First-principles data

lead hafnate in R3m; optB88-vdW; calculated E_g 2.79 eV [experiment: PbHfO3 (perovskite, Pbam): band gap = 3.4 eV (optical measurement)]